monoclinic Fe1 In1 O4 Y1 (Cm, no. 8)
functional: r2SCAN+U
maximum local magnetic moment: 3.38 μB
μ_0M: 0.00 T
energy of the lowest non-ferromagnetic order relative to the ferromagnetic state: -35 meV per magnetic atom

dolomite-type BaTi(BO3)2 (R-3)
functional: r2SCAN+rVV10
B_0: 111 GPa

monoclinic Ir1 Ni3 Sb8 (P2/m, no. 10)
functional: r2SCAN+DMFT at 600 K with a fixed double counting, paramagnetic
paramagnetic DMFT band gap: 0.0 eV
mass enhancement m*/m from DFT+DMFT: 1.08
largest DMFT instantaneous on-site magnetic moment (z component): 0.99 μB
maximum single-axis long-lived local moment of the paramagnetic phase from DMFT: 0.05 μB

elpasolite Rb2NaCrF6
functional: r2SCAN+U
remark: the magnetic order is undecided
magnetic moment per atom: 0.30 Bohr magnetons per atom

Zr2SiN4 (Pmma)
functional: r2SCAN
E_f: -1.55 eV atom⁻¹

monoclinic Ge3 Si1 Te5 (Cm, no. 8)
functional: r2SCAN+rVV10
E_f: 0.03 eV atom⁻¹

BeSnP2 (I-42d)
functional: HSE06
calculated band-gap energy: 1.64 eV

monoclinic Mo5 P3 (P2_1/m, no. 11)
functional: r2SCAN+rVV10
cell volume per atom: 14.4 Å³/atom

As4Te4 (P-1), no spin
functional: r2SCAN+rVV10
shear modulus of elasticity: 8.7 GPa
Young's modulus E: 22 GPa

monoclinic Hf3 O35 Si10 W6 (C2, no. 5)
functional: r2SCAN+U
cell volume per atom: 12.1 Å³/atom

monoclinic O14 S2 Sb2 Te1 (C2/m, no. 12)
functional: the RPA on formation and cohesion (on r2SCAN's orbitals)
energy of formation from the elements within the RPA: -1.21 eV atom⁻¹
RPA cohesive energy: 3.71 eV atom⁻¹

orthorhombic O6 Sn2 Zr1 (Pbcn, no. 60)
functional: r2SCAN+rVV10
calculated E_g (direct): 2.97 eV

tetragonal Cr1 O4 Ti1 (I4_1md, no. 109)
functional: r2SCAN
maximum local magnetic moment: 1.78 μB
μ_0M: 0.39 T
abs((N_↑ − N_↓)/(N_↑ + N_↓)) at E_F: 100 %
energy of the lowest non-ferromagnetic order relative to the ferromagnetic state: 18.2 meV per magnetic atom

Ba2In2O5 (I422)
functional: r2SCANh
calculated E_g (direct): 1.05 eV
calculated electronic band gap E_g with SOC included: 1.05 eV
D_calc: 6.38 g/cm^3
energy relative to competing phases: 138 meV atom⁻¹
measured: Ba2In2O5 (Ima2): optical gap = 2.94 eV (at an unstated temperature, by diffuse reflectance spectroscopy, on a polycrystal)

orthorhombic GeS (Pnma)
functional: r2SCAN
E_f: -0.26 eV atom⁻¹
measured: formation enthalpy = -69 kJ/mol (298 K)

Zr2VSi (C2/m)
functional: r2SCAN
magnetic moment per atom: 0.00 Bohr magnetons per atom

triclinic Co1 Ir2 S5 (P-1, no. 2)
functional: r2SCAN+rVV10
E_f: -0.46 eV atom⁻¹

monoclinic Ca1 Cu2 O3 (C2/c, no. 15)
functional: r2SCANh
calculated E_g (direct): 2.51 eV
D_calc: 5.19 g/cm^3
energy relative to competing phases: 40 meV atom⁻¹

Sc2Ge5 (R-3m)
functional: r2SCAN
magnetic moment per atom: 0.00 Bohr magnetons per atom

ScPd4Al3 (R-3m)
functional: r2SCAN
shear modulus of elasticity: 45 GPa
Young's modulus E: 122 GPa

ZnGeSb2 (Pmma)
functional: r2SCAN+rVV10
shear modulus of elasticity: 28 GPa
Young's modulus E: 73 GPa

monoclinic Hf2 Mg1 N5 Ta1 (Cm, no. 8), nonmagnetic calculation
functional: r2SCAN
E_f: -1.57 eV atom⁻¹

triclinic F2 O4 Ta1 V1 (P1, no. 1)
functional: HSE06
calculated band-gap energy: 4.22 eV

orthorhombic Cu2 F1 N1 O4 (Fdd2, no. 43), element: Cu
functional: r2SCAN+U+V (U and V by linear response)
maximum local magnetic moment (r2SCAN+U+V): 0.76 μB